MACE-MPA-0 (machine-learned potential) run on tetragonal Al₈Fe₄La in I4/mmm, at p = 5 GPa finished: cell volume per atom = 14.5 Å³/atom
PET-MAD-S 1.6 (machine-learned potential) run on Ga2AlN2P in Imm2 finished: cell volume per atom = 13.7 Å³/atom
r²SCAN run on hexagonal PdSbSr in P6₃/mmc finished: cell volume per atom = 27.4 Å³/atom
PET-OMAD-S+D3(BJ) (machine-learned potential) run on cubic BiCl₆Cs₂Tl in Fm-3m finished: cell volume per atom = 34.6 Å³/atom
PBEsol run on monoclinic La₅O₁₂Sn₂ in C2/m finished: cell volume per atom = 15.6 Å³/atom
SevenNet-0 (machine-learned potential) run on orthorhombic FeGe₄NiY₂ in Amm2 finished: cell volume per atom = 18.1 Å³/atom
rVV10 run on rhombohedral CoFe₆ in R-3m finished: cell volume per atom = 11.6 Å³/atom
MACE-MPA-0 (machine-learned potential) run on orthorhombic B₂HfNb in Amm2 finished: cell volume per atom = 12.1 Å³/atom
MACE-MPA-0 (machine-learned potential) run on cubic Ru₃W in Pm-3m finished: cell volume per atom = 14.6 Å³/atom
r²SCAN+D3(BJ) run on monoclinic C₂₂H₁₆N₂ in P2₁/c, at p = 1 GPa finished: cell volume per atom = 9.1 Å³/atom [lab value: C22H16N2 (P21/c) at ambient pressure: volume 10.29 Å³/atom (120 K, diffraction)]
OFR2 run on tetragonal NbW₇ in P4/mmm, at p = 12 GPa finished: cell volume per atom = 15.4 Å³/atom
PBEsol run on triclinic Cu₄Ni₂Pd in P-1 finished: cell volume per atom = 11.5 Å³/atom
r²SCAN run on tetragonal Mn₂Zn₃Zr in P4/mmm, (001) in-plane biaxial strain of -2% finished: cell volume per atom = 15.4 Å³/atom
r²SCAN run on monoclinic AgSeTeY in P2/m finished: cell volume per atom = 26.9 Å³/atom
HSE06 run on monoclinic NiSi in C2/m finished: cell volume per atom = 11.8 Å³/atom [lab value: NiSi (Pnma): volume 12.15 Å³/atom (diffraction)]
r²SCAN run on Nb4Mn in I4/m finished: cell volume per atom = 16.5 Å³/atom